Calculated properties

formula	space group	system	lab value	functional	remark	result
rock-salt BaO	-	-	-	WC	-	hole effective mass (harmonic mean over directions) 0.999 m0
CH6N4O4	P21/c	at 6 GPa	-	rVV10	doubtful	hole effective mass (harmonic mean over directions) 2.262 m0
wurtzite ZnS	P63mc	+1.2% shear strain between [1-100] and [11-20]	unstrained ZnS (P63mc): hole mass = 0.49 m_e (in the basal plane, top)	PBEsol+D3(BJ)	-	hole effective mass (harmonic mean over directions) 0.448 m0
SO2	Aea2	at p = 0.5 GPa	-	GLLB-SC	-	hole effective mass (harmonic mean over directions) 1.945 m0
Na2SrSe2	P-3m1	+2% (11-20) biaxial strain	-	mTASK	doubtful	hole effective mass (harmonic mean over directions) 1.020 m0
ordered Sr0.5Ca0.5SO4	R-3	+1.6% uniaxial strain parallel to [0001]	-	LAK	-	hole effective mass (harmonic mean over directions) 2.734 m0
P2TeS8	C2/m	-	-	rVV10	doubtful: it relaxed to a cell whose proportions differ from the given one's by over 8%	hole effective mass (harmonic mean over directions) 1.723 m0
NaLi2LaBi2	P-3m1	-	-	optB86b-vdW	doubtful: the gap is so narrow that the bands may be inverted	hole effective mass (harmonic mean over directions) 0.278 m0
Na2Sb2SeS3	R-3m	-	-	DFT-r2SCAN	doubtful	hole effective mass (harmonic mean over directions) 1.029 m0
SrC2	C2/m	-	-	DFT-HSE06	doubtful	hole effective mass (harmonic mean over directions) 2.826 m0
CuFeBr2I2	P1	-	-	DFT-r2SCAN	doubtful	hole effective mass (harmonic mean over directions) 1.833 m0
In2Ga3P4Sb	Cm	-2.4% uniaxial strain along [010]	-	GAM	doubtful	hole effective mass (harmonic mean over directions) 0.186 m0
C6H12N2O8	P-1	at 6 GPa	-	r²SCAN+D3(BJ)-ATM	-	hole effective mass (harmonic mean over directions) 1.870 m0
Cs3BiO4	Imm2	-	-	BEEF-vdW	doubtful	hole effective mass (harmonic mean over directions) 5.596 m0
La2NTeF	C2/m	-	-	DFT-PBEsol	doubtful	hole effective mass (harmonic mean over directions) 0.636 m0
WMo2Se6	P-6m2	(0001) plane strained biaxially by +3%, remaining dimensions unchanged	-	r²SCAN+D3(BJ)	-	hole effective mass (harmonic mean over directions) 0.885 m0; E(ε) − E(0) 24.96 meV atom⁻¹; mean in-plane stress σ∥ (positive = tensile) 6.099 GPa